{"compound": "Ga1 Ge1 V4", "space_group": "P4/mmm", "system": "-1% biaxial strain parallel to (001)", "method": "WC", "calculated band gap [eV]": 0.00}
{"compound": "WSeS", "space_group": "P-6m2", "system": "2 + 2 superlattice", "method": "HSE06+D3(BJ)", "calculated band gap [eV]": 1.15, "experimental value": "WSeS (P3m1): optical gap = 1.9 eV (film, 1 layer, 0 K, photoluminescence)"}
{"compound": "C1 N3 Nb1 W3", "space_group": "P6̄m2", "method": "HSE12", "calculated band gap [eV]": 0.00}
{"compound": "F2 K3 N4 Rb1", "space_group": "Cm", "system": "under 5 GPa pressure", "method": "HSE06", "calculated band gap [eV]": 0.00}